LiBaHTe (P3m1), (10-11) surface
functional: r²SCAN+rVV10
surface energy: 0.7 J/m2

NC–Si–S–Si–F dimer structure strained by +1.6%
functional: GGA-PBE
strain and crowding energy: 0.61 eV per dimer

RbZnF₃ (rubidium zinc fluoride) (P6₃/mmc, #194)
functional: r²SCAN
volume: 16 Å³/atom

half-Heusler HfRhSb(110) surface
functional: HSE06, with the vacuum from r²SCAN+rVV10
ionisation energy by HSE06: 4.32 eV
electron affinity by HSE06: 2.83 eV

CeNiSi (I4₁md, #109)
functional: r²SCAN
formation energy: -0.7 eV/atom

PbZrF₆ (lead hexafluorozirconate) (Cmme, #67)
functional: HSE
computed band gap: 6.6 eV

SnSe, doped with 10^17.5 cm⁻³ Na, grown at 350 °C with anion share 1
functional: VASP (PBEsol with hybrid band edges)
remark: an upper limit
log10 of the compensating charge per cm³: 12

Ni2In-type calcium hydride (P6₃/mmc, #194)
functional: r²SCAN
magnetic moment: 0.0 μB/atom

NaCu₂Si (P6₃/mmc, #194)
functional: r²SCAN
volume: 18 Å³/atom

CuI with Na impurities at 10^17 cm⁻³, grown at 200 °C under conditions corresponding to 0.77 on a scale from anion-poor (0) to anion-rich (1)
functional: VASP (PBEsol with hybrid band edges)
log10 of the holes per cm³: 18.66
acceptor level: 0.150 eV
log10 of the solubility per cm³: 15.68
supersaturation: 0.124 eV

Bi₅SbO₈(PO₄)₂ (P2, #3)
functional: r²SCAN+rVV10
magnetic moment: 0.0 μB/atom

Si: silicon with 3 Si added, in charge state +2, structure ec8834
functional: r²SCAN
energy from the start: 0.44 eV

CuGaSe₂ grown at 950 °C (anion share 1, Cu share 0.7) with Mg at a doping level of 10^18.5 cm⁻³
functional: VASP (PBEsol with hybrid band edges)
remark: a lower limit
log10 of the solubility per cm³: 21.50

platinum on palladium on iridium (111) at a temperature of 150 °C
functional: RPBE
lowest exchange energy with the second layer: 0.04 eV

theta-CuAl2 (I4/mcm), (112) surface
functional: r²SCAN
surface energy: 1.3 J/m2

PbSiTeO6 (P312)
functional: HSE
computed band gap: 3.8 eV

spinel zinc aluminum selenide(111) surface, atoms: as cut
functional: r²SCAN+rVV10
semilocal ionisation energy: 5.33 eV
semilocal electron affinity: 3.26 eV

BaMgH₄ (Cmcm, #63)
functional: r²SCAN
magnetic moment: 0.0 μB/atom

Li₂HfF₆ (lithium hexafluorohafnate) (P-31m, #162)
functional: r²SCAN
volume: 11 Å³/atom
experiment: volume 11.06 Å³/atom (293 K, diffraction)

ScTaN₂ (P6₃/mmc, #194)
functional: HSE
computed band gap: 0.2 eV

V₇Pt (I4/mmm, #139)
functional: GGA-PBE
formation energy: -0.2 eV/atom

LiGaSi2N4 (I-42m), (112) surface
functional: r²SCAN
surface energy: 2.5 J/m2

MgZn₂CdSe₄ on GaInPSb (ε = +0%) with cation-first stacking
functional: GGA-PBEsol
size of the barrier's strain: 2.84 %

CoSi2 on Si, type B, 1/3 Sb in plane 2, doped to 3 × 10²⁰ cm⁻³
functional: PBEsol interface lineup with HSE06 bulk band edges including spin-orbit coupling
electron barrier: 0.361 eV

Sr₂AlNbO₆ (strontium aluminum niobate) (R-3m, #166), neutral V_{O} center
functional: r²SCAN
change of the net moment by a vacancy: 0.00 μB

OsSi (Pm-3m), (100) surface
functional: GGA-PBE
surface energy: 1.9 J/m2

Cs₂TiF₆ (cesium hexafluorotitanate) (P-3m1, #164)
functional: r²SCAN
volume: 18 Å³/atom
experiment: volume 18.59 Å³/atom (295 K, diffraction)

LiScBi (P63/mmc)
functional: GGA-PBE
formation energy: -0.6 eV/atom

MoB₂P₄ (P6₃/mmc, #194)
functional: HSE06 with spin-orbit coupling
excess of the least direct gap over the band gap by HSE06 with spin-orbit coupling: 0.38 eV
narrowing of HSE06's band gap by spin-orbit coupling: 0.09 eV

GaP doped with beryllium to a concentration of 6×10¹⁵ cm⁻³ at a strain of +0.6%
functional: effective-mass theory with HSE06 parameters and dopant level
binding energy: 44.5 meV
rms radius: 2.50 nm

Ta2NbBi (P4/mmm)
functional: r²SCAN+rVV10
formation energy: 0.0 eV/atom

SiO2: α-quartz with 2 H added, in charge state +2, structure c0c22f
functional: our DFT code (PBEsol)
energy from the start: -0.70 eV